Compound	Space group	Case	measured	Theory	Remark	Result
Al4PAs3	Cm	-	-	PW91	-	hole mass (harmonic mean over directions) 0.258 m_e; shear modulus (Hill average) 42.18 GPa; Young's modulus (Hill average) 105.8 GPa; Poisson's ratio (Hill average) 0.254; Vickers hardness (empirical estimate) 6.370 GPa
rhombohedral Y₂In₃N₅	R-3m, #166	fixed Y₂Sc₃N₅ cell	-	DFT (PBE)	-	hole mass (harmonic mean over directions) 0.427 m_e
monoclinic ordered Ga₀.₆₂₅Al₀.₃₇₅N	Cm, #8	+1.5% strain along the [001] axis, no transverse cell relaxation	-	DFT (PBEsol)	-	hole mass (harmonic mean over directions) 0.534 m_e; energy relative to the unstrained cell 2.612 meV/atom; uniaxial stress, positive in tension 5.214 GPa
CaTiO3	P4mm	-	-	GLLB-SC	doubtful	hole mass (harmonic mean over directions) 1.596 m_e
BaFCl	P4/nmm	-	-	PW91	-	hole mass (harmonic mean over directions) 1.813 m_e
KBiHf2O6	C2/m	-	-	WC	-	hole mass (harmonic mean over directions) 0.703 m_e
trigonal ScInBN₃	P3m1, #156	-	-	DFT-LDA	-	hole mass (harmonic mean over directions) 0.637 m_e
half-Heusler TiCoSb	F-43m	at 2 GPa	TiCoSb (half-Heusler C1b, F-43m) at ambient pressure: hole mass 1.9 m_e (single crystal, heavy holes, ARPES)	rev-vdW-DF2	doubtful	hole mass (harmonic mean over directions) 0.776 m_e
trigonal Sc₂GaN₃	P-3m1, #164	+2.4% (0001) biaxial strain, out-of-plane dimension fixed	-	DFT (PBEsol)	-	hole mass (harmonic mean over directions) 0.634 m_e; energy relative to the unstrained cell 19.92 meV/atom; mean in-plane stress, positive in tension 11.95 GPa
rhombohedral MgBi₂TiO₆	R3, #146	-1.6% (0001) biaxial strain	-	DFT-LDA	doubtful	hole mass (harmonic mean over directions) 2.276 m_e
orthorhombic CsCNS	Pnma, #62	+1% (001) biaxial strain	-	DFT (PBEsol)	doubtful	hole mass (harmonic mean over directions) 4.989 m_e
trigonal Ce₂SnO₆	P-3m1, #164	-	-	DFT (PBEsol)	doubtful	hole mass (harmonic mean over directions) 1.947 m_e
MgZn4O5	C2/m	-	-	DFT (r2SCAN)	doubtful	hole mass (harmonic mean over directions) 0.891 m_e
monoclinic ordered Cd₀.₂₅Zn₀.₇₅O	Pm, #6	-3% (001) biaxial strain	-	DFT (PBE)	doubtful: the gap is so narrow that the bands may be inverted	hole mass (harmonic mean over directions) 0.218 m_e
Ag3SCl	R3	-	-	rSCAN	-	hole mass (harmonic mean over directions) 2.109 m_e
tetragonal Hf₂ZrSiO₈	I-4m2, #119	+1.5% (001) biaxial strain, out-of-plane dimension fixed	-	DFT (r2SCAN)	-	hole mass (harmonic mean over directions) 3.223 m_e; energy relative to the unstrained cell 6.994 meV/atom; mean in-plane stress, positive in tension 6.606 GPa
hexagonal BN (boron nitride)	P-6m2, #187	-	-	DFT-LDA	doubtful	hole mass (harmonic mean over directions) 0.886 m_e
wurtzite AlN	P63mc	-3% uniaxial strain along [11-20]	-	revPBE+D3	-	hole mass (harmonic mean over directions) 0.841 m_e
tetragonal Pb₂SnTiO₆	P4mm, #99	-	-	DFT (PBEsol)	-	hole mass (harmonic mean over directions) 0.593 m_e; shear modulus (Hill average) 54.45 GPa; Young's modulus (Hill average) 142.2 GPa; elastic constant C11 264.3 GPa; elastic constant C12 83.23 GPa
monoclinic In₂GaYN₄	Pm, #6	-1% uniaxial deformation along [001]	-	DFT (PBEsol)	-	hole mass (harmonic mean over directions) 2.003 m_e; energy relative to the unstrained cell 0.700 meV/atom; uniaxial stress, positive in tension -1.423 GPa
InAl5P6	P31m	-	-	PBEsol+D3	-	hole mass (harmonic mean over directions) 0.402 m_e
CaPbHfTiO6	Pm	at 3 GPa	-	WC	doubtful: the cells may differ in a second way, such as a distortion that only some of them made, so their differences needn't come from the stated change	hole mass (harmonic mean over directions) 1.494 m_e
CdZnSn2O6	R3	-	-	DFT (PBEsol)	-	hole mass (harmonic mean over directions) 2.456 m_e
orthorhombic CrCl₂ (chromium(II) chloride)	Pnn2, #34	-2.4% (001) biaxial strain	unstrained CrCl2 (Pnnm): ordered moment 3.68 μB (for Cr, 4.2 K)	DFT (PBEsol)	-	hole mass (harmonic mean over directions) 4.380 m_e; largest spin moment on one atom 3.237 μB; energy relative to the unstrained cell 2.258 meV/atom; mean in-plane stress, positive in tension -0.774 GPa